DFT results

cubic RuCuAl [F-43m] by GGA-PBE (remark: doubtful) -> G_VRH 12.55 GPa, polycrystalline Young's modulus (Hill) 36.59 GPa, second-order elastic constant C11 155.5 GPa, second-order elastic constant C12 138.2 GPa, second-order elastic constant C44 16.10 GPa, Poisson's ratio ν_H in the Hill approximation 0.458
hexagonal HfIrSi [P-62m] by PET-OMat-S (machine-learned potential) -> G_VRH 102.8 GPa, polycrystalline Young's modulus (Hill) 265.0 GPa, second-order elastic constant C11 367.0 GPa, second-order elastic constant C12 134.6 GPa, second-order elastic constant C13 150.5 GPa, second-order elastic constant C33 288.4 GPa
HfNbFe4 [F-43m] by SevenNet-0 (machine-learned potential) -> G_VRH 51.25 GPa, polycrystalline Young's modulus (Hill) 138.0 GPa, second-order elastic constant C11 207.2 GPa, second-order elastic constant C12 120.9 GPa, second-order elastic constant C44 57.45 GPa, Poisson's ratio ν_H in the Hill approximation 0.346
tetragonal ordered Sc0.5In0.5N [P4/mmm] by WC -> G_VRH 120.1 GPa, polycrystalline Young's modulus (Hill) 297.2 GPa, second-order elastic constant C11 376.3 GPa, second-order elastic constant C12 78.99 GPa, second-order elastic constant C13 122.6 GPa
rock-salt strontium telluride by GGA-PBEsol -> G_VRH 21.76 GPa, polycrystalline Young's modulus (Hill) 54.22 GPa, second-order elastic constant C11 86.12 GPa, second-order elastic constant C12 10.35 GPa, second-order elastic constant C44 14.74 GPa
tetragonal Sr4Hf3O10 [I4/mmm] by SevenNet-0 (machine-learned potential) -> G_VRH 80.68 GPa, polycrystalline Young's modulus (Hill) 204.2 GPa, second-order elastic constant C11 298.0 GPa, second-order elastic constant C12 66.31 GPa, second-order elastic constant C13 78.66 GPa, second-order elastic constant C33 263.0 GPa
monoclinic Ti2CoPtSi2 [P21/m] by SevenNet-0 (machine-learned potential) -> G_VRH 46.13 GPa, polycrystalline Young's modulus (Hill) 127.5 GPa
hexagonal graphite (carbon) by GFN1-xTB (tight binding) -> G_VRH 109.8 GPa, polycrystalline Young's modulus (Hill) 273.9 GPa, second-order elastic constant C11 1167 GPa, second-order elastic constant C12 336.5 GPa, second-order elastic constant C13 2.32 GPa, second-order elastic constant C33 23.65 GPa; vs measured: shear modulus = 9.7 GPa (graphite, polycrystal, 298 K, isotropic graphite, extrapolated to zero porosity), Young's modulus = 980 GPa (graphite, single crystal, whisker, tensile along its axis), C11 = 1060 GPa (graphite, 298 K, highly ordered pyrolytic graphite, in air), C12 = 180 GPa (graphite, 300 K), C13 = 0 GPa (graphite, single crystal, inelastic x-ray scattering), C33 = 36.5 GPa (graphite, 298 K, highly ordered pyrolytic graphite, in air)
monoclinic CdFeSSe [Cm] by SevenNet-l3i5 (machine-learned potential) (remark: doubtful) -> G_VRH 11.47 GPa, polycrystalline Young's modulus (Hill) 32.23 GPa, frequency of the highest optical mode at Γ in the computed cell 280.6 1/cm, Poisson's ratio ν_H in the Hill approximation 0.405, isotropic aggregate V_P 3.907 km/s, transverse elastic wave velocity in the polycrystal 1.563 km/s
NaCsGeCl6 [F-43m] by PET-MAD-S 1.6 (machine-learned potential) -> G_VRH 9.26 GPa, polycrystalline Young's modulus (Hill) 23.77 GPa, second-order elastic constant C11 36.06 GPa, second-order elastic constant C12 9.49 GPa, second-order elastic constant C44 7.24 GPa, Poisson's ratio ν_H in the Hill approximation 0.284
tetragonal gallium phosphate [I-4], using the AlPO4 cell parameters by r²SCAN -> G_VRH 20.27 GPa, polycrystalline Young's modulus (Hill) 47.54 GPa, second-order elastic constant C11 60.34 GPa, second-order elastic constant C12 -12.86 GPa, second-order elastic constant C13 19.49 GPa
zinc-blende gallium antimonide by GGA-PBEsol -> G_VRH 30.75 GPa, polycrystalline Young's modulus (Hill) 76.83 GPa, second-order elastic constant C11 80.26 GPa, second-order elastic constant C12 36.43 GPa, second-order elastic constant C44 38.59 GPa, Poisson's ratio ν_H in the Hill approximation 0.249; vs measured: shear modulus = 34.2 GPa (isotropic average of measured elastic constants), Young's modulus = 88 GPa (zincblende, isotropic polycrystal average), C11 = 88.5 GPa (single crystal, 298 K, adiabatic), C12 = 40.3 GPa (at 298 K, from ultrasonic wave velocities), C44 = 43.3 GPa (zincblende, single crystal), Poisson's ratio = 0.3 (sphalerite)
rhombohedral CsLaTe2 [R-3m] by MACE-MPA-0+D3(BJ) (machine-learned potential) -> G_VRH 15.30 GPa, polycrystalline Young's modulus (Hill) 38.61 GPa, second-order elastic constant C11 50.54 GPa, second-order elastic constant C12 15.56 GPa, second-order elastic constant C13 17.42 GPa, second-order elastic constant C33 41.79 GPa
trigonal LaLuSc2O6 [P-3m1] by MACE-MPA-0 (machine-learned potential) -> G_VRH 61.14 GPa, polycrystalline Young's modulus (Hill) 160.7 GPa, second-order elastic constant C11 217.0 GPa, second-order elastic constant C12 113.6 GPa, second-order elastic constant C13 108.2 GPa, second-order elastic constant C33 202.6 GPa
tetragonal Ba2ZrSnO6 [P4/mmm] by SevenNet-l3i5 (machine-learned potential) -> G_VRH 89.26 GPa, polycrystalline Young's modulus (Hill) 222.3 GPa, second-order elastic constant C11 274.2 GPa, second-order elastic constant C12 77.69 GPa, second-order elastic constant C13 81.66 GPa, second-order elastic constant C33 279.0 GPa
monoclinic GeHf2O6 [C2] by MACE-MPA-0 (machine-learned potential) -> G_VRH 12.64 GPa, polycrystalline Young's modulus (Hill) 31.53 GPa, Poisson's ratio ν_H in the Hill approximation 0.248, isotropic aggregate V_P 2.824 km/s, transverse elastic wave velocity in the polycrystal 1.635 km/s, θ_D from the mean sound velocity 197.4 K
cubic AuZn [Pm-3m], using the CuZn cell parameters by PET-OMat-S (machine-learned potential) -> G_VRH 68.26 GPa, polycrystalline Young's modulus (Hill) 191.8 GPa, second-order elastic constant C11 367.8 GPa, second-order elastic constant C12 321.8 GPa, second-order elastic constant C44 135.8 GPa, Poisson's ratio ν_H in the Hill approximation 0.405
orthorhombic In2GaSbAs2 [Imm2] by WC (remark: doubtful) -> G_VRH 26.77 GPa, polycrystalline Young's modulus (Hill) 68.90 GPa, Poisson's ratio ν_H in the Hill approximation 0.287, estimated Vickers hardness (empirical correlation) 4.042 GPa, isotropic aggregate V_P 4.044 km/s, transverse elastic wave velocity in the polycrystal 2.211 km/s
cubic CsRu2O6 [Fd-3m] by MACE-MPA-0 (machine-learned potential) -> G_VRH 52.71 GPa, polycrystalline Young's modulus (Hill) 135.4 GPa, second-order elastic constant C11 160.5 GPa, second-order elastic constant C12 77.10 GPa, second-order elastic constant C44 61.63 GPa, Poisson's ratio ν_H in the Hill approximation 0.285
monoclinic Zn2ScAl3O8 [Cm] by SevenNet-l3i5 (machine-learned potential) -> G_VRH 69.01 GPa, polycrystalline Young's modulus (Hill) 183.6 GPa
trigonal Al3PAsSb [P3m1] by PET-OMAD-S (machine-learned potential) -> G_VRH 32.69 GPa, polycrystalline Young's modulus (Hill) 83.71 GPa, second-order elastic constant C11 108.8 GPa, second-order elastic constant C12 41.97 GPa, second-order elastic constant C13 34.97 GPa, second-order elastic constant C33 130.8 GPa
rutile niobium dioxide [P42/mnm] by MACE-MPA-0 (machine-learned potential) -> G_VRH 72.64 GPa, polycrystalline Young's modulus (Hill) 197.2 GPa, second-order elastic constant C11 298.7 GPa, second-order elastic constant C12 209.4 GPa, second-order elastic constant C13 190.9 GPa, second-order elastic constant C33 292.5 GPa; vs measured: NbO2 (tetragonal, I41/a): shear modulus = 97.7 GPa (298 K, Hill average from single-crystal constants, ultrasonic pulse)
trigonal Sn3STe2 [P-3m1], using the Pb3STe2 cell parameters by GGA-PBE -> G_VRH 21.88 GPa, polycrystalline Young's modulus (Hill) 53.19 GPa, second-order elastic constant C11 57.28 GPa, second-order elastic constant C12 17.46 GPa, second-order elastic constant C13 19.54 GPa, second-order elastic constant C33 52.60 GPa
trigonal LuInGa2O6 [P-3m1], using the ScInGa2O6 cell parameters by MACE-MPA-0 (machine-learned potential) -> G_VRH 76.62 GPa, polycrystalline Young's modulus (Hill) 202.5 GPa, second-order elastic constant C11 274.4 GPa, second-order elastic constant C12 153.4 GPa, second-order elastic constant C13 142.4 GPa, second-order elastic constant C33 277.1 GPa